Computed values

wurtzite AlAs [P63mc], (10-10) surface, 3.5 Å film
functional: r²SCAN
calculated E_gap: 2.9 eV
measured: bulk AlAs (zincblende, F-43m): band gap 2.13 eV (300 K, indirect)

InGa2N3 [#193]
functional: rev-vdW-DF2
calculated E_gap: 0.7 eV

rubidium cadmium chloride [#221]
functional: RPBE
calculated E_gap: 2.2 eV

GeSiO4 [Cmmm], (010) surface, 6.1 Å film
functional: HSE06@PBE
calculated E_gap: 4.4 eV

alpha-copper gallium oxide
functional: r2SCAN+D4
calculated E_gap: 1.3 eV
measured: band gap 2.55 eV (powder, optical absorption)

Heusler LiAg2In, (110) surface, 9.4 Å thick film
functional: PBEsol
calculated E_gap: 0.0 eV

AuCu2Sn [#40], (100) surface, 8.9 Å thick film
functional: PBE
calculated E_gap: 0.0 eV

wurtzite gallium antimonide [#186]
functional: PBEsol
remark: doubtful: the gap is so narrow that the bands may be crossed or inverted
calculated E_gap: 0.0 eV
measured: GaSb (P63mc): band gap 0.84 eV (nanostructure, monochromated valence EELS onset)

ZrGeTe [P4/nmm], (100) surface, 9.6 Å film
functional: HSE06+D3(BJ)
calculated E_gap: 0.0 eV
measured: bulk ZrGeTe (tetragonal ZrSiS-type (PbFCl-type), P4/nmm): band gap 0 eV (metallic, no gap)

wurtzite silicon carbide, (10-10) surface, d_slab = 10.7 Å, hydrogen termination
functional: LDA
calculated E_gap: 2.7 eV
measured: bulk SiC (2H, P63mc): band gap 3.3 eV (298 K, indirect, approximate)

hcp zinc [#194], (0001) surface, 9.9 Å thick film
functional: PBEsol
calculated E_gap: 0.0 eV
measured: bulk Zn (P63/mmc): band gap 0 eV (a metal, no gap)

Mo2SSe2Te [#11], 2D slab, 1 monolayer
functional: r²SCAN
calculated E_gap: 1.5 eV